Calculated properties

r2SCAN+rVV10 run on C19H13ClF2N2O2 (P-1) finished: volume = 10.1 Å³/atom
DFT-r2SCAN run on orthorhombic RaSiN2 (Cmce) finished: volume = 16.2 Å³/atom
DFT-r2SCAN run on CaLa2Pd (Pnma) finished: volume = 32.6 Å³/atom
r2SCAN+rVV10 run on orthorhombic Bi5O7I (Ibca) finished: volume = 19.1 Å³/atom; vs observed: volume = 19.24 Å³/atom (diffraction)